DFT results

We ran HSE on NbO2Br [Ama2] and found that its calculated minimum vertical gap between the valence and conduction bands is 2.82 eV. We ran r2SCAN+rVV10 on K₂SnGeH₆ [Pm, #6] and found that its calculated minimum vertical gap between the valence and conduction bands is 2.47 eV. When half-Heusler TiIrSb [F4̄3m, #216] is calculated with HSE, the calculated minimum vertical gap between the valence and conduction bands is 2.56 eV and the calculated band gap with SOC is 1.60 eV. In the lab, it shows a smallest direct gap of 2.4 eV (powder, diffuse reflectance) and an optical gap of 2.4 eV (diffuse reflectance). We ran HSE on MgSO4 [Cmcm] and found that its calculated minimum vertical gap between the valence and conduction bands is 7.87 eV.